Calculated properties

PBEsol gives the (101) face of Bi2O2Se (bismuth oxyselenide) (I4/mmm) (11.1 Å thick film) a computed band gap E_g of 1.31 eV. PBEsol predicts that the (10-11) face of Sc2O3 (scandium sesquioxide) (R-3c) (6.6 Å thick film) has a γ_surf of 1.04 J/m^2. PBE gives the (0001) face of hcp elemental cadmium (7.9 Å thick film) an average distance from each atom to its closest neighbor of 3.020 angstrom, a height difference between the highest and lowest nuclei in the film of 5.640 angstrom and a shortest interatomic contact of 3.020 angstrom. revPBE gives the (10-10) surface of TaW2 (P-3m1) (3.9 Å film) a DOS within ~0.2 eV of E_F of 1.198 states/eV per atom. PBE predicts that a neutral germanium vacancy in WMoGeSi3 (Amm2) (relative to the pure elements, supercell of 36 atoms) has an E_f of 1.90 eV. MACE-MPA-0 (machine-learned potential) predicts that an ultrathin sheet of SnGe3S4 has an enthalpy of mixing from the two-dimensional end members GeS and SnS of the same structure type of -0.297 meV atom⁻¹. PBE predicts that ZnSiSb2 (P3m1) has a DOS within ~0.4 eV of E_F of 0.297 states/eV per atom. LDA predicts that Al substituting for Si in Mg2GeSiO6 (R3) (1 in 4) (remark: doubtful: the moment doesn't fit the electron count, so bands are partly filled on this k-mesh) has a total magnetization of the cell of 0.720 μB and a max. atomic spin moment m_s of 0.045 μB. PBE predicts that the (11-20) face of TaNbSi (tantalum niobium silicide) (P3m1) (8.4 Å thick film) has a DOS within ~0.2 eV of E_F of 0.824 states/eV per atom. r2SCAN predicts that Pd2Pt4Ge3 (palladium platinum germanide) (Amm2) has a mean Pd–neighbor distance (10 nearest neighbors) of 2.814 angstrom. PBEsol gives In3GaTe4 (indium gallium telluride) (P-1) a DOS within ~0.4 eV of E_F of 0.416 states/eV per atom. LDA gives the (11-20) face of Hg4ZnS5 (mercury zinc sulfide) (R3m) (8.3 Å thick film) a VBM depth below vacuum of 5.84 eV. PBEsol gives Sn2Ge3SiN8 (Cm) a unit-cell parameter a of 10.29 angstrom, a b lattice parameter of 5.943 angstrom and a cell length c of 6.001 angstrom. LDA predicts that the (001) face of monoclinic lanthanum orthotantalate (P21/c) (11.4 Å thick film) has a γ_surf of 1.15 J/m^2. r2SCAN predicts that Sc2InCu3O6 (scandium indium copper oxide) (C2/m) has an E_mix (ref. ScCuO2 and InCuO2, both R-3m) of 19.68 meV atom⁻¹. r2SCAN predicts that Sb substituting for Si in willemite-II Si3N4 (I-43d) (1 in 12) (remark: doubtful) has a total magnetization of the cell of 1 μB. PBE+D3(BJ) predicts that neutral hydrogen in an interstitial position in BC2As (Pmm2) ((100)-oriented, in-plane biaxial strain of +1%, supercell size 32 atoms) (remark: doubtful) has a DOS within ~0.4 eV of E_F of 0.098 states/eV per atom. PET-OMAD-S (machine-learned potential) gives CdHgSSe (R3m) a ΔH_f of -0.39 eV per atom. PBE predicts that BN (F-43m) has an average ε_∞ of 4.614, a mean long-wavelength refractive index of 2.148 and a birefringence n_∥ − n_⊥ relative to the optic axis of 0.000. Experimentally, it has an electronic permittivity of 4.5 (cubic, 300 K) and a refractive index of 2.117 (zincblende, visible range). Experimentally, BN (hexagonal layered (hBN), P63/mmc) has a size of the birefringence of 0.9 (single crystal, at 250 nm, optically negative, imaging spectroscopic ellipsometry). PBEsol gives the (11-20) face of InBAs2 (P3m1) (7.5 Å thick film) a CBM depth below vacuum of 4.30 eV. PET-OMat-S (machine-learned potential) gives Sb substituting for Mo in MoSiC2 (P-4m2) (1 in 8) a substitutional energy of 0.87 eV. LDA predicts that Li8PNH2 (I-4) (remark: doubtful: it includes the strain energy of another functional's geometry) has a ΔH_f of -0.55 eV per atom. PBE+D3(BJ) gives an ultrathin sheet of InGaSe2 (indium gallium selenide) (Pmn21) (1 monolayer) a VBM depth below vacuum of 5.93 eV. HSE06 predicts that the (010) surface of TiO2 (Pnma) (5.7 Å film) has a computed band gap E_g of 4.96 eV. Measurements on bulk TiO2 (phase not stated) find a band gap of 3.03 eV (300 K).